First-principles data

DFT-r2SCAN predicts that a neutral Ti-site vacancy in TiVRuC in P-3m1, No. 164 (32-atom supercell, elemental reference states) has a defect formation energy of 5.05 eV.
DFT-r2SCAN gives a neutral H interstitial in ordered ScIn0.5Al0.5O3 in R3, No. 146 (cell size N_atoms = 40) a largest shift of a host atom of 0.292 Å.
DFT-PBE gives a neutral O-site vacancy (3-fold site) in ordered K0.5Li0.5TaO3 in R3, No. 146 (cell size N_atoms = 30) (remark: doubtful: the moment doesn't fit the electron count, so bands are partly filled on this k-mesh) a net spin moment of the cell of 0.926 μB and a largest spin moment on one atom of 0.448 μB.
DFT-PBEsol predicts that the (11-20) RbGdSe2 surface in R-3m, No. 166 (4.2 Å thick) has a largest spin moment on one atom of 6.802 μB.
GLLB-SC gives HfZrTiS6 in R3, No. 146 a computed smallest direct gap of 1.869 eV.
DFT-r2SCAN predicts that the (110) L21 TiCo2Mn surface (4.1 Å thick) (remark: doubtful: it includes the strain energy of another functional's geometry) has a surface energy of 2.53 J/m².
optB86b-vdW gives the (110) TiWSi4 surface in F222, No. 22 (8.0 Å thick) (remark: doubtful: it includes the strain energy of another functional's geometry) a surface energy of 2.63 J/m².
DFT-r2SCAN predicts that NbMoN2 in Pmm2, No. 25 has an energy of formation of -0.88 eV per atom.
PET-MAD-S 1.6 (machine-learned potential) gives a neutral Mo antisite on the S site (next to 3 Mo) in TaMoS4 in P-6m2, No. 187 (24-atom supercell, elemental reference states) (remark: doubtful: it includes the strain energy of another functional's geometry) a defect formation energy of 3.88 eV.
DFT-PBE gives a neutral O self-interstitial in high-temperature tetragonal NbPO5 (28-atom supercell, elemental reference states) (remark: doubtful: it includes the strain energy of another functional's geometry) a defect formation energy of 1.95 eV.
DFT-PBE gives a film, in (001) orientation, of ZrSi2 (approximately 9 Å thick, with Ti on the outermost Zr sites) a density of states within about 0.2 eV of the Fermi level of 0.424 states/eV per atom.
DFT-r2SCAN predicts that CrWN2 in P-3m1, No. 164 has a density of states within about 0.4 eV of the Fermi level of 0.630 states/eV per atom.
DFT-PBE predicts that the (110) TiHfCN surface in P4/mmm, No. 123 (11.1 Å thick) has a work function of 3.07 eV.
DFT (LDA) gives ordered HgSe0.5Te0.5 in P3m1, No. 156 a lattice constant a of 4.432 Å, a lattice constant c of 7.267 Å, a density of 8.164 g/cm³, a mean distance to the nearest neighbour of 2.677 Å and a mean distance from Se to its 4 nearest neighbours of 2.669 Å.
DFT (LDA) predicts that CoTe2 in P-3m1 (remark: doubtful: it includes the strain energy of another functional's geometry) has an energy of formation of -0.19 eV per atom. As measured, CoTe2 (Pnnm) has a formation enthalpy of -19.5 kcal/mol, or -0.282 eV/atom (measured at 603-723 K, corrected to 298 K with estimated heat capacity change, emf cell).
DFT (LDA) predicts that a nanosheet of HfSSe in P3m1, No. 156 (number of layers: 3) (remark: doubtful) has an electron affinity of 5.73 eV.
SevenNet-l3i5 (machine-learned potential) predicts that As substituting for Ge (next to 4 Si) in SnSi2Ge3 in P3m1 (1 in 12) has a substitution energy of 0.30 eV.
DFT-HSE06 gives the (010) ordered Zr0.5Ti0.5O2 surface in P2/c, No. 13 (11.0 Å thick) a computed band gap of 4.37 eV. Measurements on bulk Zr0.5Ti0.5O2 (alloy, Pbcn) find a band gap of 3.65 eV (diffuse reflectance at room temperature).
optB88-vdW predicts that the (11-20) surface of AlB2-type YB2 in P6/mmm (11.5 Å film) (remark: doubtful: it includes the strain energy of another functional's geometry) has a surface energy of 2.15 J/m².
DFT-PBEsol predicts that a neutral O vacancy (3-fold site) in Hf3TiO8 in I-42m (24-atom cell, from the pure elements) has a defect formation energy of 6.07 eV.
DFT-PBE gives a neutral La antisite on the Mo site in Chevrel-phase LaMo6S8 (cell size N_atoms = 30) a density of states within about 0.4 eV of the Fermi level of 0.251 states/eV per atom.
DFT-PBE predicts that the (001) orthorhombic NiSi surface in Pnma, No. 62 (11.1 Å thick) has a surface energy of 2.04 J/m².
DFT-PBE gives the (001) Ti2Ag surface in I4/mmm, No. 139 (17.9 Å thick) a density of states within about 0.2 eV of the Fermi level of 1.348 states/eV per atom.
DFT-PBE predicts that the (100) InAg3 surface in I4/mmm, No. 139 (8.4 Å thick) has a surface energy of 0.78 J/m².
PBEsol+D3 predicts that MgZnSe2 in R3m has a bulk modulus of 59 GPa.
DFT-PBE gives the (10-10) wurtzite GaAs surface (6.9 Å thick) an electron affinity of 3.85 eV. As measured, GaAs (F-43m) has an electron affinity of 4.07 eV (p-type).
DFT-r2SCAN predicts that In3Al3SbP2As3 in P31m has an energy of formation of -0.45 eV per atom.
DFT-r2SCAN gives a sheet of GeBi2Te4 in R-3m (2 layers) an ionization potential of 4.98 eV.
vdW-DF2 gives the (11-20) LaY surface in P3m1, No. 156 (3.7 Å thick) (remark: doubtful: it includes the strain energy of another functional's geometry) a surface energy of 0.99 J/m².
PET-OMat-S+D3(BJ) (machine-learned potential) predicts that the (11-20) surface of Sc3AlN4 in R-3m (6.3 Å film) has a surface energy of 2.95 J/m².
DFT (LDA) predicts that a nanosheet of TiSn3S7Se in Cm, No. 8 (number of layers: 2) has a computed band gap of 0.41 eV.
PET-OMat-S (machine-learned potential) gives Pt2Ni3Cu in P2/m, No. 10 a shear modulus (Hill average) of 83.80 GPa and a Young's modulus (Hill average) of 220.5 GPa.